## face-centered cubic Co
DFT (PBEsol) results
elastic stiffness constant C<sub>12</sub>: 195.3 GPa
elastic stiffness constant C<sub>44</sub>: 168.6 GPa
largest atomic spin magnetic moment: 1.728 μ_B
Hill-averaged Poisson ratio: 0.288
longitudinal wave speed c<sub>L</sub> in a polycrystal: 6.551 km/s
polycrystalline shear wave velocity: 3.573 km/s
experiment: C12 160 GPa (298 K), C44 92 GPa (298 K), Poisson's ratio 0.337 (β (fcc), 298 K); Co (cubic close-packed (fcc), nanocrystalline, Fm-3m): ordered moment 1.8 μB (film, 21.6 nm, for Co, 300 K, SQUID magnetometry); Co (fcc + hcp): longitudinal speed of sound 5.749 km/s (polycrystal, cast, mixed 33% fcc and 67% hcp); Co (hcp, P63/mmc): transverse speed of sound 3037 m/s, or 3.037 km/s (polycrystal)

## Ni [Fm-3m]
DFT-LDA results
elastic stiffness constant C<sub>12</sub>: 206.6 GPa
elastic stiffness constant C<sub>44</sub>: 159.6 GPa
largest atomic spin magnetic moment: 0.637 μ_B
Hill-averaged Poisson ratio: 0.303
longitudinal wave speed c<sub>L</sub> in a polycrystal: 6.469 km/s
polycrystalline shear wave velocity: 3.438 km/s
experiment: C12 150 GPa (fcc, single crystal, 300 K), C44 131.7 GPa (0 K), ordered moment 0.6 μB (fcc, for Ni, 0 K, neutron diffraction), Poisson's ratio 0.31 (fcc, 298 K), longitudinal speed of sound 5.6 km/s (approximate), transverse speed of sound 2929 m/s (293 K, unmagnetised, soft)

## Fe [#229], b.c.c. input cell
DFT-LDA results
elastic stiffness constant C<sub>12</sub>: 200.6 GPa
elastic stiffness constant C<sub>44</sub>: 153.4 GPa
largest atomic spin magnetic moment: 1.917 μ_B
experiment: C12 135 GPa (bcc), C44 116 GPa (α, 298 K), ordered moment 2.2 μB (for Fe, neutron scattering)